Ag2S [Cmcm] (-3% uniaxial strain along [100]) was studied in MACE-MPA-0+D3(BJ) (machine-learned potential) (remark: doubtful: it relaxed to a cell whose proportions differ from the given one's by over 8%), where its volume equals 19 Å³/atom. In the lab, unstrained Ag2S (P21/c) shows a volume of 18.90 Å³/atom (diffraction).
calcite-type ScBO3 (keeping the InBO3 lattice) was studied in MACE-MPA-0 (machine-learned potential) (remark: without LO-TO splitting), where its top zone-centre optical mode equals 1129 cm⁻¹.
Within PBE, monoclinic Sn2GePb [Pm, #6] is found to have a mean bond length between the Pb site and its 4 nearest neighbours of 2.894 Å.
Within PW91, orthorhombic GaBAsSb [Immm, #71] is found to have an electronic DOS in a window of about ±0.2 eV centered on the Fermi energy of 0.444 states/eV per atom and an average v_F of 9.136 10⁵ m/s.
Within PBE+D3(BJ), hexagonal TiMoSe4 [P-6m2, #187] (+1% [0001] uniaxial strain) (remark: doubtful) is found to have an electronic DOS in a window of about ±0.2 eV centered on the Fermi energy of 0.223 states/eV per atom.
tetragonal ordered K0.4Na0.6Cl [I4/mmm, #139] was studied in PBEsol, where its a equals 4.204 Å, its c lattice constant equals 29.11 Å, its ρ equals 2.094 g/cc and its mean nearest-neighbour (NN) spacing equals 2.812 Å.
trigonal Pb2CGe [P3m1, #156] was studied in PBE, where its formation enthalpy equals 1.0 eV/atom.
macedonite (PbTiO3) (under biaxial strain of +3% in the (001) plane) was studied in PBEsol (remark: doubtful; without LO-TO splitting), where its top zone-centre optical mode equals 597 cm⁻¹. In the lab, unstrained PbTiO3 (tetragonal perovskite, P4mm) shows a highest zone-centre phonon of 626.8 cm⁻¹ (ceramic, 300 K, unpolarised Raman).